Ni2ZnAl in Fm-3m | r²SCAN | DOS at EF: 0.50 per eV per atom
SrRuSbO6 in P312 | r²SCAN | Ru quadrupolar coupling constant CQ (absolute value): 19.9 MHz | maximum ruthenium nuclear quadrupole resonance (NQR) frequency: 5.92 MHz | EFG tensor eigenvalue Vzz for Sb: 4.40 ×10²¹ V/m² | η of the EFG at Sb: 0.07 | Sb quadrupolar coupling constant CQ (absolute value): 57.8 MHz | maximum antimony nuclear quadrupole resonance (NQR) frequency: 17.3 MHz
GeO₂ in C2, #5 | r²SCAN | E_f: -1.69 eV atom⁻¹; vs observed: GeO2 (phase not stated): formation enthalpy -1.859 eV/atom (298 K)
zirconium vanadium boride (ZrV₂B₄) in Immm, #71 | r²SCAN | imaginary part of the interband dielectric function at 3 eV: 15 | imaginary part of the interband dielectric function at 5 eV: 11
Ga₅As₃S₃ in Pmm2, #25 | r2SCAN shifted to the HSE06 gap | computed absorption edge offset above Eg: 0.34 eV | direct absorption onset at α = 10 μm⁻¹: 3.00 eV | optical absorption coefficient for vertical transitions at a wavelength of 589 nm: 1.2 per μm | ideal PCE at 0.5 μm absorber thickness (direct transitions only): 20.7 %
Y2Ni4AlGe3 in P-4m2 | r²SCAN | ⟨V_Bader⟩(Y): 14.9 Å³ | ⟨V_Bader⟩(Ni): 16.2 Å³ | ⟨V_Bader⟩(Al): 8.2 Å³ | ⟨V_Bader⟩(Ge): 18.2 Å³
Zr-Ta-Mo compound ZrTa₄Mo₅ in P4/mmm, #123 | r²SCAN | bulk modulus B0: 215 GPa
strontium tungsten fluoride (SrWF₆) in R3̄, #148 | r2SCAN+U | mean W spin magnetic moment including the spin polarization it induces: 2 μ_B
Sr2GaAlSe5 in Cmc21 | r2SCAN+rVV10 | Al quadrupolar coupling constant CQ (absolute value): 2.52 MHz | maximum aluminum nuclear quadrupole resonance (NQR) frequency: 0.712 MHz
Pb3Si2O7 in R-3c | r²SCAN | volume: 16.2 Å³/atom; vs observed: volume 15.90 Å³/atom (diffraction)
Cu4ZnSn in F-43m | r²SCAN | reflectivity at 450 nm: 66 % | reflectivity at 550 nm: 67 % | reflectivity at 633 nm: 75 % | reflectivity at 650 nm: 76 %
Zr-Ti compound Zr₃Ti in Imm2, #44 | r²SCAN | real part ε1 of the complex permittivity for 633 nm light: -3.6 | imaginary permittivity ε″ at 633 nm: 30
silver manganese oxide (AgMn₇O₁₂) in Im3̄, #204 | r2SCAN+U | E_f: -1.81 eV atom⁻¹
thorium gold silicide (Th₂AuSi₃) in P6̄m2, #187 | r²SCAN | mean imaginary part of the interband dielectric function from 800 to 2500 nm: 34
cesium sodium thallium iodide (Cs₂NaTl₃I₆) in C2/m, #12 | r2SCAN+rVV10 | volume: 45.0 Å³/atom
calcium lanthanum copper selenide (CaLaCuSe₃) in Pnma, #62 | r2SCAN+rVV10 | electron effective mass along the b axis: 0.56 m_e | electron effective mass me* along the a direction: 1.5 m_e | electron mass parallel to the c-axis: 2.2 m_e